DFT results

Compound  Space group  Case  lab value  Theory  Remark  Volume per atom [Å^3/atom]
Zn2HfSnO6  R3  -  -  DFT (PBE)  -  11.8
PtNi3GeSi3  Pm  -2.4% biaxial strain parallel to (001)  -  DFT (PBE)  -  13.1
Sm2NiC4  Ibam  -  -  DFT (PBE)  -  13.9
Ga2AlBN4  Pm  -1% biaxial strain in the (001) plane  -  DFT (PBEsol)  -  9.5
Pb2HgCl6  I4/mmm  -  -  SevenNet-0 (machine-learned potential)  -  28.6
NiSi2  Fm-3m  +3% biaxial strain in the (111) plane  unstrained NiSi2 (Fm-3m): volume = 13.17 Å³/atom (diffraction)  DFT (PBE)  -  14.0
ordered AlP0.2As0.4Sb0.4  Imm2  -  -  DFT (PBE)  -  25.4
ordered Ge0.25Si0.75  Fmm2  -  -  PET-OMat-S (machine-learned potential)  -  22.3
ScGaN2  R-3m  -  -  DFT (PBE)  -  10.7
ScAg2Mg  Fm-3m  -3.6% biaxial strain parallel to (110)  -  DFT (PBEsol)  -  17.5
Nb5C2N3  R-3m  -1% biaxial strain parallel to (10-10)  -  PET-MAD-S 1.6 (machine-learned potential)  -  11.1
GdLaRu4Si4  Cmmm  +1% biaxial strain parallel to (010)  -  DFT (PBEsol)  -  17.1
zinc blende gallium(III) antimonide  -  -  -  DFT (PBE)  -  30.0
bcc nickel  -  -  Ni (Fm-3m): volume = 10.94 Å³/atom (diffraction)  DFT (PBE)  -  11.0
ordered W0.5Mo0.5  Cmmm  -1% biaxial strain parallel to (100)  -  DFT (PBE)  -  15.8
MnZnTi2O6  R3  -  -  DFT (PBE)  -  10.8
willemite-II trisilicon tetranitride  I-43d  -  Si3N4 (P63/m): volume = 10.40 Å³/atom (295 K, diffraction)  SevenNet-l3i5+D3(BJ) (machine-learned potential)  -  9.6
Bi2S3 (bismuth sulphide)  R-3m  -  Bi2S3 (Pnma): volume = 25.36 Å³/atom (diffraction)  CHGNet 0.3.0+D3(BJ) (machine-learned potential)  -  25.2
Hf4NbN5  R-3m  -  -  DFT (PBEsol)  -  11.2
InAuO  Cmme  at p = 6 GPa  -  PBE+D3(BJ)  -  18.0
Re3Co3Pt2  P-6m2  -  -  DFT-LDA  -  12.9
RhCo  P-6m2  -  -  MACE-MPA-0 (machine-learned potential)  -  12.9
MoNbN2  P-6m2  -  -  DFT (PBE)  -  10.4
Ge2SbAlTe5  P3m1  at p = 1.5 GPa  -  rev-vdW-DF2  -  27.5
Ta2Mo2SeTe7  Pm  +1.5% biaxial strain in the (001) plane  -  rVV10  -  27.0
HfCo3  R-3m  -  -  DFT (PBEsol)  -  12.4
Al2InGaO6  P-3m1  +0.75% uniaxial strain along [0001]  -  DFT-LDA  -  10.0
alpha-elemental boron  -  +1.5% [1-100] uniaxial strain  unstrained B (R-3m): volume = 7.32 Å³/atom (diffraction)  DFT (PBEsol)  -  7.2
HgTiO3 (mercury titanate)  Imma  -  -  CHGNet 0.3.0 (machine-learned potential)  -  11.7
B2 MgAg  Pm-3m  at p = 12 GPa  MgAg (Pm-3m) at ambient pressure: volume = 17.64 Å³/atom (diffraction)  DFT (PBEsol)  -  15.6
RuCoPtSi6  Imm2  +0.75% biaxial strain parallel to (100)  -  PET-MAD-S 1.6 (machine-learned potential)  doubtful: it relaxed to a cell whose proportions differ from the given one's by over 8%  14.4
CdHfO3 (cadmium hafnate)  C2/m  -  -  SevenNet-0 (machine-learned potential)  -  14.1